When an Al-for-Zn substitution (Al_Zn) in ZnZrO3 (R3c) (1 in 8) is calculated with DFT (LDA) (remark: doubtful: it includes the strain energy of another functional's geometry), the energy of substitution is -1.46 eV.
We ran DFT-PBE on a Sr-for-K substitution (Sr_K) (site 4 of 4) in K6Cl5Br (P2/m) (1 in 12) and found that its cell parameter a is 7.968 Å, its unit cell dimension b is 4.607 Å, its lattice parameter c is 11.22 Å, its average nearest-neighbor distance at the 6-coordinate dopant site is 3.002 Å and its atomic volume change ΔΩ/Ω0 is 2.917 %.
When Tl3SbS4 (I-43m) is calculated with AM05, the formation energy per atom is -0.21 eV atom⁻¹.
When In2GaSb3 (P3m1) is calculated with PET-OMAD-S (machine-learned potential), the compression modulus is 43 GPa.
We ran DFT-PBE on MoSBr (F-43m) and found that its cell parameter a is 10.06 Å, its density is 5.417 g cm⁻³, its average nearest-neighbor distance ⟨dNN⟩ is 2.496 Å and its shortest interatomic distance d_min is 2.351 Å.
We ran rVV10 on the (100) surface of ThCo2Si2 (I4/mmm) (8.0 Å film) (remark: doubtful: it includes the strain energy of another functional's geometry) and found that its specific surface energy is 1.84 J m-2.
We ran DFT-PBEsol on the (100) surface of LiMnPO4 (I-4) (7.2 Å film) and found that its largest atomic spin magnetic moment is 3.829 μB.
When the (110) facet of Pb2SSe (P4/mmm) (12.0 Å film) is calculated with LAK, the calculated bandgap is 1.55 eV. Experiment gives bulk PbS0.5Se0.5 (alloy, Fm-3m) a band gap of 0.33 eV (300 K).